TiSnSe4 [C2/m], +2.4% biaxial strain in the (100) plane
functional: rVV10
frequency of the lowest Γ-point optical mode (negative values denote imaginary frequencies): -52.77 1/cm

La2Ag5PtAl4 [Cmmm]
functional: rSCAN
density of states within about 0.4 eV of the Fermi energy: 0.531 states/eV per atom

ZrSn2S3Se3 [P3m1]
functional: optB88-vdW
m_h* (harmonic average over directions): 0.348 mₑ

WTi4 [C2/m]
functional: r²SCAN+SOC
volume: 16.7 Å³ per atom

Au2ZrCl6 [P-3m1]
functional: HSE06
computed energy gap: 2.64 eV

CdAlSbS [R3m]
functional: MS-PBEl
E_form: -0.45 eV/atom

Ni5Al3 [Cmmm], (010) biaxial strain, ε = +3%
functional: r2SCAN
computed energy gap: 0.00 eV

orthorhombic RuB2, (100) biaxial strain, ε = +0.5%
functional: HISS
computed energy gap: 0.00 eV
expt.: unstrained RuB2 (orthorhombic layered, puckered boron honeycomb, Pmmn): band gap 0 eV (metallic, no gap)

Pb5S3Se2 [R-3m], -1.5% [0001] uniaxial strain
functional: r2SCAN
frequency of the lowest Γ-point optical mode (negative values denote imaginary frequencies): 21.84 1/cm

MoO3-II [P21/m], ε_biax = +4.5% in the (001) plane, all other strains zero
functional: HISS
computed minimum vertical band gap: 5.290 eV
expt.: MoO3 (orthorhombic alpha-MoO3, Pnma): smallest direct gap 3.2 eV (nanostructure, diffuse reflectance spectroscopy)

Be3Mg5S6Se2 [P3m1]
functional: PBEsol
Debye temperature from elastic wave velocities: 349.1 K

TiNbRu2 [P4/mmm]
functional: HSE12
frequency of the lowest Γ-point optical mode (negative values denote imaginary frequencies): 139.8 1/cm